Simulation summary

With r2SCAN meta-GGA, we obtain for HgAu2ZnGa [P3m1, trigonal] a formation energy from the elements of -0.09 eV/atom.
With DFT (PBEsol), we obtain for YTlSSe [P-6m2, hexagonal] (remark: without LO-TO splitting) a highest phonon wavenumber at q = 0 (without LO–TO splitting) of 280 cm^-1.
With DFT (PBEsol), we obtain for K2PdTe2 [Immm] an atomic volume of 31.8 Å³ per atom.
Calculations on Ba2SrZnS4 [Cmmm, orthorhombic] with DFT (PBEsol) (remark: without LO-TO splitting) yield a highest phonon wavenumber at q = 0 (without LO–TO splitting) of 274 cm^-1.
With PET-OMat-S (machine-learned potential), we obtain for BaCaN4 [C2] (-2% biaxial strain in the (001) plane) an atomic volume of 15.8 Å³ per atom.
With r2SCAN meta-GGA, we obtain for Ti3Fe3Ir3In2Ga [Imm2, orthorhombic] an atomic volume of 14.2 Å³ per atom.
Calculations on Ba2PbSnSe3S [Pm] with optB88-vdW yield a bulk modulus B of 39 GPa.
With r²SCAN+D4, we obtain for Ga2SiS [I-42d, tetragonal] (+2% [100] uniaxial strain) a softest optical mode frequency at q = 0 (negative if unstable) of 83.55 cm^-1, a mean electronic dielectric constant ε∞ of 10.22 and a long-wavelength index of refraction (isotropic average) of 3.197.
Calculations on MnP-type PtGe [Pnma] (-1.5% biaxial strain in the (001) plane) with r2SCAN meta-GGA yield an a-axis lattice constant of 5.689 Å, a lattice parameter b of 3.662 Å, a lattice constant c of 6.217 Å, a density of 13.73 g/cm³, a ⟨dNN⟩ of 2.476 Å and a minimum distance from Pt to its nearest neighbors of 2.476 Å. In experiments on PtGe (Pnma), a = 5.75, b = 3.72, c = 6.11 Å (powder, X-ray diffraction, on the paper's own axes).
With HSE06+BSE, we obtain for Ba2SrSO6 [Fm-3m, cubic] a lowest direct exciton binding energy of 0.664 eV and a 589 nm refractive index with excitonic contributions included of 2.044.
With HSE06 hybrid DFT, we obtain for Ir4As4TeSe3 [R3, rhombohedral] an atomic volume of 18.0 Å³ per atom.
Calculations on Ca3ZnSn2 [P4/mmm, tetragonal] with HSE06 hybrid DFT (remark: without LO-TO splitting) yield a highest phonon wavenumber at q = 0 (without LO–TO splitting) of 186 cm^-1.
Calculations on IrIn6 [P4/mmm, tetragonal] ((110)-plane biaxial strain: +3%) with r2SCAN meta-GGA yield an a-axis lattice constant of 4.588 Å, a lattice constant c of 8.236 Å, a density of 8.457 g/cm³, a ⟨dNN⟩ of 2.881 Å, a minimum distance from Ir to its nearest neighbors of 2.777 Å and a largest Ir–ligand distance in the first coordination shell of 2.777 Å.
Calculations on Mg4STe3 [Cm, monoclinic] ((001)-plane biaxial strain: +1%) with r2SCAN meta-GGA yield a strain-induced change in total energy of 0.992 meV/atom and an average in-plane stress (tensile positive) of 0.516 GPa.
With optB88-vdW, we obtain for CaCu2SiTe4 [I-42m, tetragonal] a harmonic average of the effective mass of holes over crystal directions of 0.506 m₀.
Calculations on Ba4PoTe3 [Pm-3m, cubic] with r2SCAN meta-GGA yield a static dielectric constant ε0 of 11.7.